First-principles data

Formula & Symmetry & Case & lab value & Method & Remark & Result \\
\hline
Ba2CuHgS4 & P4/mmm & neutral Hg vacancy, 32-atom cell, from the pure elements & - & PBE & doubtful: it includes the strain energy of another functional's geometry & E_form 1.22 eV \\
PAsO4 & Pnma & sheet, 1 layer & - & HSE06@PBE & - & CBM depth below vacuum 3.70 eV \\
MoAl5 & P6322 & - & volume 15.43 Å³/atom (diffraction) & r2SCAN & - & average volume per atom 15.1 Å3/atom \\
(11-20) LiBaBi surface & P-6m2 & t_film = 9.7 Å & - & r2SCAN & doubtful: it includes the strain energy of another functional's geometry & surface formation energy 0.64 J/m2 \\